Calculated properties

## Bi2LaO4Cl (space group #123)
r2SCANh results
calculated bandgap energy: 2.27 eV
experiment: Bi2LaO4Cl (P21/c): band gap 2.79 eV (powder, optical absorption edge)

## Lu2Gd7O3N7 (space group #160)
r2SCAN results
calculated bandgap energy: 0.54 eV

## Li11Sr2N5 (space group Cmmm)
HSE06 results
calculated bandgap energy: 0.46 eV

## GaBr (space group #63)
HSE06 results
calculated bandgap energy: 1.62 eV

## CuBiSrOSe2 (space group #11)
HSE06 results
calculated bandgap energy: 1.93 eV

## PbCuO2Br (space group Cmcm)
DD-r2SCANH with spin-orbit coupling results
calculated bandgap energy: 1.59 eV

## Zn3YN3 (space group #194)
HSE06 results
calculated bandgap energy: 1.83 eV

## AuTeBr8 (space group #2)
HSE06 results
calculated bandgap energy: 1.87 eV

## Pt3Tl2S4 (space group #166)
HSE06 results
calculated bandgap energy: 1.81 eV

## Al2Mg2S5 (space group #164)
r2SCAN+rVV10 results
calculated bandgap energy: 2.42 eV

## TaRb2O2N (space group #63)
HSEsol results
calculated bandgap energy: 3.79 eV

## TlLuC2O6 (space group #150)
PBE0 results
calculated bandgap energy: 5.94 eV